compound	space group	case	theory	remark	result	observed
Sn3Ge5	P-43m	-	DFT-PBEsol	-	mass density 5.511 g/cm³; mean nearest-neighbor separation 2.554 angstrom; cell parameter a 6.007 angstrom; average distance between Ge and its 4 nearest neighbours 2.583 angstrom; average distance between Sn and its 4 nearest neighbours 2.635 angstrom	-
CsCl-type InSb	Pm-3m, No. 221	-	DFT-PBEsol	-	mass density 7.564 g/cm³; mean nearest-neighbor separation 3.231 angstrom; cell parameter a 3.731 angstrom; ⟨d_NN⟩ (Sb site, 8-fold coordination) 3.231 angstrom	InSb (cubic, F-43m): density = 5.78 g/cm³
sphalerite-type cadmium telluride	-	(001)-plane biaxial strain: +1.5%	DFT-PBEsol	-	mass density 5.749 g/cm³; mean nearest-neighbor separation 2.825 angstrom; shortest center-to-vertex distance in the Te coordination polyhedron 2.825 angstrom; d_max from Te to its first coordination shell 2.825 angstrom; relative change in the (001) interplanar spacing -2.050 %	unstrained CdTe (cubic, F-43m): density = 5.85 g/cm³
antiperovskite Rb3AuO	Pm-3m	-	DFT (r2SCAN)	-	mass density 4.644 g/cm³; mean nearest-neighbor separation 2.986 angstrom; cell parameter a 5.516 angstrom; ⟨d_NN⟩ (Rb site, 2-fold coordination) 2.758 angstrom	a = 5.501 Å (X-ray diffraction)
AsBeLi	P4/nmm, No. 129	-	DFT-PBEsol	-	mass density 3.515 g/cm³; mean nearest-neighbor separation 2.432 angstrom; cell parameter a 3.728 angstrom; c 6.179 angstrom; ⟨d_NN⟩ (As site, 4-fold coordination) 2.324 angstrom	density = 3.41 g/cm³ (ZrSiS type, single crystal), a = 3.749, c = 6.219 Å (X-ray diffraction)
α-ThSi2-type lanthanum disilicide	-	-	DFT-PBEsol	-	mass density 5.134 g/cm³; mean nearest-neighbor separation 2.604 angstrom; cell parameter a 4.279 angstrom; c 13.79 angstrom; ⟨d_NN⟩ (La site, 12-fold coordination) 3.204 angstrom	density = 5 g/cm³ (tetragonal, ThSi2 type), a = 4.281, c = 13.75 Å (diffraction)
CuPt	P-6m2	-	DFT-PBEsol	-	mass density 15.97 g/cm³; mean nearest-neighbor separation 2.643 angstrom; cell parameter a 2.697 angstrom; c 4.270 angstrom; ⟨d_NN⟩ (Cu site, 12-fold coordination) 2.670 angstrom	CuPt (hongshiite, R-3m): density = 15.63 g/cm³
Al4As3Sb	I-42m	-	DFT-PBEsol	-	mass density 3.865 g/cm³; mean nearest-neighbor separation 2.487 angstrom; cell parameter a 5.805 angstrom; c 11.59 angstrom; ⟨d_NN⟩ (Al site, 4-fold coordination) 2.514 angstrom	-
CaF2-type platinum dialuminide	-	(110)-plane biaxial strain: +1.5%	DFT-PBEsol	-	mass density 7.978 g/cm³; mean nearest-neighbor separation 2.554 angstrom; shortest center-to-vertex distance in the Pt coordination polyhedron 2.554 angstrom; d_max from Pt to its first coordination shell 2.573 angstrom; relative change in the (110) interplanar spacing -1.842 %	unstrained PtAl2 (Fm-3m): density = 7.963 g/cm³ (X-ray)
O8Pb3Sn	Immm, No. 71	-	DFT-PBEsol	-	mass density 8.781 g/cm³; mean nearest-neighbor separation 2.113 angstrom; cell parameter a 6.729 angstrom; b 6.980 angstrom; c 6.991 angstrom; average distance between Pb and its 6 nearest neighbours 2.174 angstrom	-
Al3Ni2Ru	P-3m1, No. 164	-	DFT-PBEsol	-	mass density 6.754 g/cm³; mean nearest-neighbor separation 2.500 angstrom; cell parameter a 4.104 angstrom; c 5.047 angstrom; average distance between Ru and its 8 nearest neighbours 2.528 angstrom; average distance between Ni and its 8 nearest neighbours 2.512 angstrom	-
LaGeSi	P63/mmc	-	DFT-PBEsol	-	mass density 5.997 g/cm³; mean nearest-neighbor separation 2.718 angstrom; cell parameter a 4.254 angstrom; c 8.466 angstrom; ⟨d_NN⟩ (Ge site, 3-fold coordination) 2.456 angstrom	-
ordered MgSe0.5S0.5	P4/mmm, No. 123	-	DFT-PBEsol	-	mass density 3.524 g/cm³; mean nearest-neighbor separation 2.658 angstrom; average distance between S and its 6 nearest neighbours 2.659 angstrom; average distance between Se and its 6 nearest neighbours 2.659 angstrom	-
AlCaHSi	P3m1, No. 156	-	DFT-PBEsol	-	mass density 2.387 g/cm³; mean nearest-neighbor separation 2.088 angstrom; cell parameter a 4.121 angstrom; c 4.547 angstrom; ⟨d_NN⟩ (Ca site, 3-fold coordination) 2.400 angstrom	a = 4.133, c = 4.761 Å (powder)
Al3Ba2H3Si3Sr	R3, No. 146	-	DFT-PBEsol	-	mass density 3.723 g/cm³; mean nearest-neighbor separation 2.130 angstrom; cell parameter a 7.393 angstrom; c 15.00 angstrom; average distance between Sr and its 3 nearest neighbours 2.448 angstrom; average distance between Ba and its 3 nearest neighbours 2.569 angstrom	-
Ag	Fm-3m	-	DFT-PBEsol	-	mass density 10.77 g/cm³; mean nearest-neighbor separation 2.865 angstrom; cell parameter a 4.052 angstrom; ⟨d_NN⟩ (Ag site, 12-fold coordination) 2.865 angstrom	density = 10490 kg/m³ (>99% pure), a = 4.08 Å (cubic, 300 K)
Cl3HK4	Pm-3m, No. 221	-	DFT-PBEsol	-	mass density 1.891 g/cm³; mean nearest-neighbor separation 3.071 angstrom; cell parameter a 6.141 angstrom; average distance between Cl and its 6 nearest neighbours 3.071 angstrom; average distance between H and its 6 nearest neighbours 3.071 angstrom	-
TiNbMoC2	R3m	-	DFT-PBEsol	-	mass density 7.274 g/cm³; mean nearest-neighbor separation 2.117 angstrom; cell parameter a 3.086 angstrom; c 21.65 angstrom; ⟨d_NN⟩ (Ti site, 3-fold coordination) 2.106 angstrom	-
MgO4Sr3	Pm-3m, No. 221	-	DFT-PBEsol	-	mass density 4.728 g/cm³; mean nearest-neighbor separation 2.489 angstrom; cell parameter a 4.978 angstrom; average distance between Sr and its 6 nearest neighbours 2.489 angstrom; average distance between Mg and its 6 nearest neighbours 2.489 angstrom	-
zirconium nitride (ZrN)	P63/mmc, No. 194	-	DFT-PBEsol	-	mass density 7.415 g/cm³; mean nearest-neighbor separation 2.277 angstrom; cell parameter a 3.163 angstrom; c 5.438 angstrom; ⟨d_NN⟩ (Zr site, 6-fold coordination) 2.277 angstrom	ZrN (phase not stated): density = 7.09 g/cm³ (cubic)
C4Cs3Pd2Rb	Cm, No. 8	-	DFT-PBEsol	-	mass density 4.456 g/cm³; mean nearest-neighbor separation 2.198 angstrom; cell parameter a 14.20 angstrom; b 5.527 angstrom; c 9.584 angstrom; conventional unit-cell parameter β 132.4 deg	-
L10 PtZn	-	-	DFT-PBEsol	-	mass density 15.49 g/cm³; mean nearest-neighbor separation 2.651 angstrom; cell parameter a 2.838 angstrom; c 3.466 angstrom; ⟨d_NN⟩ (Pt site, 12-fold coordination) 2.714 angstrom	a = 2.864, c = 3.51 Å (diffraction)
discandium carbide (Sc2C)	R-3m, No. 166	-	DFT-PBEsol	-	mass density 3.270 g/cm³; mean nearest-neighbor separation 2.263 angstrom; cell parameter a 3.299 angstrom; c 16.48 angstrom; ⟨d_NN⟩ (Sc site, 3-fold coordination) 2.263 angstrom	a = 3.337, c = 16.346 Å (295 K, powder X-ray diffraction)
TiAgIrAl	F-43m	-	DFT-PBEsol	-	mass density 10.39 g/cm³; mean nearest-neighbor separation 2.690 angstrom; cell parameter a 6.212 angstrom; ⟨d_NN⟩ (Ag site, 8-fold coordination) 2.690 angstrom	-
fcc aluminum	-	(001)-plane biaxial strain: +1.5%	DFT-PBEsol	doubtful: the k-mesh, or the interpolation on it, may be too coarse	mass density 2.712 g/cm³; mean nearest-neighbor separation 2.848 angstrom; shortest center-to-vertex distance in the Al coordination polyhedron 2.848 angstrom; d_max from Al to its first coordination shell 2.881 angstrom; relative change in the (001) interplanar spacing -0.880 %	unstrained Al (fcc, Fm-3m): density = 2.71 g/cm³ (293 K)
B2 GaNi	Pm-3m, No. 221	-	DFT-PBEsol	-	mass density 8.993 g/cm³; mean nearest-neighbor separation 2.488 angstrom; cell parameter a 2.873 angstrom; ⟨d_NN⟩ (Ni site, 8-fold coordination) 2.488 angstrom	a = 2.887 Å
InGaAl2P4	P-42m	-	DFT-PBEsol	-	mass density 3.499 g/cm³; mean nearest-neighbor separation 2.392 angstrom; cell parameter a 5.571 angstrom; c 5.542 angstrom; ⟨d_NN⟩ (P site, 4-fold coordination) 2.409 angstrom	-
CNRuTi	P4/mmm, No. 123	-	DFT-PBEsol	-	mass density 7.526 g/cm³; mean nearest-neighbor separation 2.063 angstrom; cell parameter a 3.059 angstrom; c 4.126 angstrom; ⟨d_NN⟩ (Ru site, 6-fold coordination) 2.130 angstrom	-
NaCl-type calcium selenide	-	+2% [001] uniaxial strain	DFT-PBEsol	-	mass density 3.868 g/cm³; mean nearest-neighbor separation 2.923 angstrom; shortest center-to-vertex distance in the Se coordination polyhedron 2.923 angstrom; d_max from Se to its first coordination shell 2.990 angstrom; average Poisson strain -0.267 %	unstrained CaSe (Fm-3m): density = 3.82 g/cm³
AlCu2GaSe4	I-4, No. 82	-	DFT-PBEsol	-	mass density 5.226 g/cm³; mean nearest-neighbor separation 2.397 angstrom; cell parameter a 5.570 angstrom; c 11.05 angstrom; average distance between Ga and its 4 nearest neighbours 2.432 angstrom; average distance between Al and its 4 nearest neighbours 2.413 angstrom	-
AlLiSi	P4/nmm, No. 129	-	DFT-PBEsol	-	mass density 1.968 g/cm³; mean nearest-neighbor separation 2.579 angstrom; cell parameter a 3.976 angstrom; c 6.619 angstrom; ⟨d_NN⟩ (Li site, 13-fold coordination) 3.094 angstrom	-
beta-LiPb	Pm-3m, No. 221	-	DFT-PBEsol	-	mass density 8.210 g/cm³; mean nearest-neighbor separation 3.041 angstrom; cell parameter a 3.512 angstrom; ⟨d_NN⟩ (Pb site, 8-fold coordination) 3.041 angstrom	a = 3.529 Å (CsCl (B2) type, powder, X-ray diffraction)